First-principles data

formula & space group & case & theory & remark & result & expt. \\
\hline
Si2GeO6 & C2 & +1.5% uniaxial strain along [100] & PET-OMAD-S (machine-learned potential) & - & E_strain 0.528 meV/atom; σ (uniaxial, tension positive) 0.869 GPa & - \\
EuIn2SiGe & I4mm & - & DFT (PBE) & - & max. atomic spin moment m_s 7.018 μB & - \\
SiGe & P-6m2 & - & DFT (PBE) & without LO-TO splitting & top zone-centre optical mode 454 cm-1 & Si0.5Ge0.5 (diamond-type random alloy, Fd-3m): highest zone-centre phonon = 490 cm⁻¹ (film, 300 K, Raman scattering) \\
Ni6AuCu2Sn3 & Immm & - & DFT (PBEsol) & - & near-Fermi-level density of states (DOS, window half-width ≈ 0.4 eV) 0.541 states/eV per atom & - \\
InGa₃Al₂P₆ & Cm & - & HSE06@PBE & - & calculated electronic band gap 2.18 eV & - \\
TaVO₅ & I4mm & - & DFT (PBEsol) & - & V/N 16.9 A^3/atom & TaVO5 (Pnma): volume = 16.19 Å³/atom (diffraction) \\
W3Mo5N8 & Pmm2 & Pmm2 order with 31% unlike pairs & PET-OMat-S (machine-learned potential) & - & ΔH_f -0.45 eV/atom & - \\
Cd₃SnSe₄ & Cmmm & cell parameters taken from Cd₃ZnSe₄ & DFT (PBEsol) & - & near-Fermi-level density of states (DOS, window half-width ≈ 0.2 eV) 0.158 states/eV per atom & - \\